Simulation summary

Q: What does PET-OMat-S (machine-learned potential) give for PdAgNiIn in P3m1, #156?
A: The elastic stiffness coefficient c44 is 43.23 GPa, the Poisson's ratio ν_H in the Hill approximation is 0.383, the longitudinal wave velocity of the polycrystalline aggregate is 3.778 km/s, the polycrystalline shear wave velocity is 1.643 km/s and the Debye temperature from elastic constants is 216.1 K.

Task: estimate the PET-OMat-S (machine-learned potential) result for PtPb4C4Sn in P3m1.
Answer: elastic stiffness coefficient c44 3.11 GPa and Poisson's ratio ν_H in the Hill approximation 0.389

Q: What does MACE-MPA-0 (machine-learned potential) give for MnFe2Pt9 in P4/mmm, #123?
A: The elastic stiffness coefficient c44 is 113.5 GPa.

Task: estimate the EAM (force field) result for TiWCoAl5 in P4/mmm, #123.
Answer: elastic stiffness coefficient c44 46.74 GPa and Poisson's ratio ν_H in the Hill approximation 0.366

Task: estimate the GFN1-xTB (tight binding) result for Ge7Si in P3m1.
Answer: elastic stiffness coefficient c44 28.21 GPa, Poisson's ratio ν_H in the Hill approximation 0.288, Vickers hardness (empirical model) 5.154 GPa, longitudinal wave velocity of the polycrystalline aggregate 4.971 km/s, polycrystalline shear wave velocity 2.713 km/s and Debye temperature from elastic constants 312.2 K

Task: estimate the SevenNet-l3i5 (machine-learned potential) result for W2TaN3 in P-6m2.
Answer: elastic stiffness coefficient c44 114.7 GPa, Poisson's ratio ν_H in the Hill approximation 0.351, longitudinal wave velocity of the polycrystalline aggregate 5.736 km/s, polycrystalline shear wave velocity 2.744 km/s and Debye temperature from elastic constants 421.3 K

Q: What does PET-OMat-S (machine-learned potential) give for B2 NiMn?
A: The elastic stiffness coefficient c44 is 98.51 GPa.

Task: estimate the PET-OMAD-S (machine-learned potential) result for HfTiVN3 in P3m1.
Answer: elastic stiffness coefficient c44 186.3 GPa, Poisson's ratio ν_H in the Hill approximation 0.272, longitudinal wave velocity of the polycrystalline aggregate 7.028 km/s, polycrystalline shear wave velocity 3.933 km/s and Debye temperature from elastic constants 610.2 K

Task: estimate the rev-vdW-DF2 result for InGaN2 in P-4m2, #115.
Answer: elastic stiffness coefficient c44 98.65 GPa, Poisson's ratio ν_H in the Hill approximation 0.293, Vickers hardness (empirical model) 10.44 GPa, longitudinal wave velocity of the polycrystalline aggregate 6.095 km/s, polycrystalline shear wave velocity 3.295 km/s and Debye temperature from elastic constants 455.9 K

Q: What does LDA give for NiSe (nickel monoselenide) in F-43m, #216?
A: The elastic stiffness coefficient c44 is 17.37 GPa, the Poisson's ratio ν_H in the Hill approximation is 0.447, the longitudinal wave velocity of the polycrystalline aggregate is 4.512 km/s, the polycrystalline shear wave velocity is 1.399 km/s and the Debye temperature from elastic constants is 182.5 K.

Task: estimate the MACE-MPA-0 (machine-learned potential) result for ScGaO3 in R32, #155.
Answer: elastic stiffness coefficient c44 68.34 GPa, Poisson's ratio ν_H in the Hill approximation 0.311, longitudinal wave velocity of the polycrystalline aggregate 7.536 km/s, polycrystalline shear wave velocity 3.943 km/s and Debye temperature from elastic constants 590.6 K

Q: What does MACE-MPA-0 (machine-learned potential) give for Hg8S7Se in P3m1, #156?
A: The elastic stiffness coefficient c44 is 12.09 GPa.

Task: estimate the PBEsol result for Y2Lu5GaN8 in P4/mmm, #123.
Answer: elastic stiffness coefficient c44 131.8 GPa, Poisson's ratio ν_H in the Hill approximation 0.200, longitudinal wave velocity of the polycrystalline aggregate 6.027 km/s, polycrystalline shear wave velocity 3.692 km/s and Debye temperature from elastic constants 515.7 K

Task: estimate the PBEsol result for SrHfSb2Te2 in P4mm (remark: doubtful).
Answer: elastic stiffness coefficient c44 26.38 GPa, Poisson's ratio ν_H in the Hill approximation 0.263, longitudinal wave velocity of the polycrystalline aggregate 3.670 km/s, polycrystalline shear wave velocity 2.081 km/s and Debye temperature from elastic constants 227.9 K

Q: What does MACE-MPA-0 (machine-learned potential) give for Pb3HfTi2O9 in P-3m1, #164?
A: The elastic stiffness coefficient c44 is 72.16 GPa, the Poisson's ratio ν_H in the Hill approximation is 0.251, the longitudinal wave velocity of the polycrystalline aggregate is 5.157 km/s, the polycrystalline shear wave velocity is 2.975 km/s and the Debye temperature from elastic constants is 415.1 K.

Task: estimate the PBE result for In2BPAs2 in I-4m2, #119 (remark: doubtful).
Answer: elastic stiffness coefficient c44 42.75 GPa, Poisson's ratio ν_H in the Hill approximation 0.290, Vickers hardness (empirical model) 4.959 GPa, longitudinal wave velocity of the polycrystalline aggregate 4.656 km/s, polycrystalline shear wave velocity 2.532 km/s and Debye temperature from elastic constants 296.7 K

Task: estimate the PET-MAD-S 1.6 (machine-learned potential) result for Sn3P4 in P6_3/m, #176.
Answer: elastic stiffness coefficient c44 16.10 GPa

Task: estimate the PET-OMat-S (machine-learned potential) result for Cd2Hg6S5Se3 in P3m1, #156.
Answer: elastic stiffness coefficient c44 13.79 GPa

Experimentally, W (Im-3m) has a C44 of 151 GPa (bcc, single crystal, 298 K).
Q: What does PBEsol give for W in Im-3m?
A: The elastic stiffness coefficient c44 is 149.9 GPa.

Experiment gives Al (Fm-3m) a C44 of 28.5 GPa (cubic, single crystal, 298 K), a Poisson's ratio of 0.35 (fcc), a longitudinal speed of sound of 6.35 km/s (commercial-purity 2S-O), a transverse speed of sound of 3.04 km/s (298 K) and a Debye temperature of 398 K (calorimetric, fitted to heat capacity curve).
Task: estimate the PBEsol result for Al (aluminium) in Fm-3m, #225.
Answer: elastic stiffness coefficient c44 39.47 GPa, Poisson's ratio ν_H in the Hill approximation 0.315, longitudinal wave velocity of the polycrystalline aggregate 6.856 km/s, polycrystalline shear wave velocity 3.567 km/s and Debye temperature from elastic constants 469.3 K

Task: estimate the PET-OMat-S (machine-learned potential) result for KPb2Br5 in I4/mcm, #140.
Answer: elastic stiffness coefficient c44 5.41 GPa, Poisson's ratio ν_H in the Hill approximation 0.268, longitudinal wave velocity of the polycrystalline aggregate 2.105 km/s, polycrystalline shear wave velocity 1.185 km/s and Debye temperature from elastic constants 121.3 K

Q: What does SevenNet-l3i5+D3(BJ) (machine-learned potential) give for PbSi5C6 in P3m1, #156?
A: The elastic stiffness coefficient c44 is 84.15 GPa.

Task: estimate the PET-OMat-S (machine-learned potential) result for K2ZrMoO6 in P4/mmm.
Answer: elastic stiffness coefficient c44 72.89 GPa, Poisson's ratio ν_H in the Hill approximation 0.229, longitudinal wave velocity of the polycrystalline aggregate 7.724 km/s, polycrystalline shear wave velocity 4.580 km/s and Debye temperature from elastic constants 632.3 K

As measured, RuAl (Pm-3m) has a Poisson's ratio of 0.28 (polycrystal, experimental column of Table 8).
Task: estimate the LDA result for CsCl-type ruthenium monoaluminide.
Answer: elastic stiffness coefficient c44 140.2 GPa, Poisson's ratio ν_H in the Hill approximation 0.283, longitudinal wave velocity of the polycrystalline aggregate 6.878 km/s, polycrystalline shear wave velocity 3.786 km/s and Debye temperature from elastic constants 535.6 K

Q: What does PET-OMAD-S (machine-learned potential) give for Y3Si2Br in P-3m1, #164?
A: The elastic stiffness coefficient c44 is 36.96 GPa.

Task: estimate the SevenNet-l3i5 (machine-learned potential) result for PtCoNi6 in P4/mmm.
Answer: elastic stiffness coefficient c44 110.6 GPa, Poisson's ratio ν_H in the Hill approximation 0.343, longitudinal wave velocity of the polycrystalline aggregate 5.588 km/s, polycrystalline shear wave velocity 2.732 km/s and Debye temperature from elastic constants 404.8 K

As measured, Pd (Fm-3m) has a C44 of 71.7 GPa (fcc, 298 K).
Task: estimate the PBE result for Pd (palladium) in Fm-3m, #225.
Answer: elastic stiffness coefficient c44 63.57 GPa

Q: What does SevenNet-l3i5+D3(BJ) (machine-learned potential) give for Ga4TeSe2S in P3m1, #156?
A: The elastic stiffness coefficient c44 is 5.18 GPa and the Poisson's ratio ν_H in the Hill approximation is 0.330.

In the lab, GaAs (F-43m) shows a Poisson's ratio of 0.244 (isotropic average of measured elastic constants), a longitudinal speed of sound of 5.24 km/s and a transverse speed of sound of 3.35 km/s (300 K). In the lab, GaAs (phase not stated) shows a Knoop hardness of 750 kgf/mm² (single crystal, 25 g indentation load). In the lab, GaAs (zinc blende, F-43m) shows a Debye temperature of 348 K (from elastic constants).
Q: What does MACE-MPA-0 (machine-learned potential) give for wurtzite gallium monoarsenide in P6_3mc, #186?
A: The elastic stiffness coefficient c44 is 25.79 GPa, the Poisson's ratio ν_H in the Hill approximation is 0.292, the Vickers hardness (empirical model) is 4.794 GPa, the longitudinal wave velocity of the polycrystalline aggregate is 4.621 km/s, the polycrystalline shear wave velocity is 2.503 km/s and the Debye temperature from elastic constants is 289.5 K.

As measured, Ru (P63/mmc) has a Poisson's ratio of 0.245 (single crystal, Hill average of measured single-crystal constants), a transverse speed of sound of 3.93 km/s (single crystal, 295 K) and a Debye temperature of 600 K (0 K). As measured, Ru (hcp, P63/mmc) has a longitudinal speed of sound of 6530 m/s (293 K).
Q: What does PBEsol give for Ru in Fm-3m?
A: The elastic stiffness coefficient c44 is 270.9 GPa, the Poisson's ratio ν_H in the Hill approximation is 0.253, the longitudinal wave velocity of the polycrystalline aggregate is 7.045 km/s, the polycrystalline shear wave velocity is 4.051 km/s and the Debye temperature from elastic constants is 563.3 K.

Q: What does MACE-MPA-0 (machine-learned potential) give for LiHgAs3O6 in R3, #146?
A: The elastic stiffness coefficient c44 is 4.99 GPa, the Poisson's ratio ν_H in the Hill approximation is 0.339, the longitudinal wave velocity of the polycrystalline aggregate is 2.915 km/s, the polycrystalline shear wave velocity is 1.438 km/s and the Debye temperature from elastic constants is 177.9 K.

Q: What does rigid-ion Morse (force field) give for ZnSnO3 in R-3 (on the lattice of ZnGeO3)?
A: The elastic stiffness coefficient c44 is 120.8 GPa.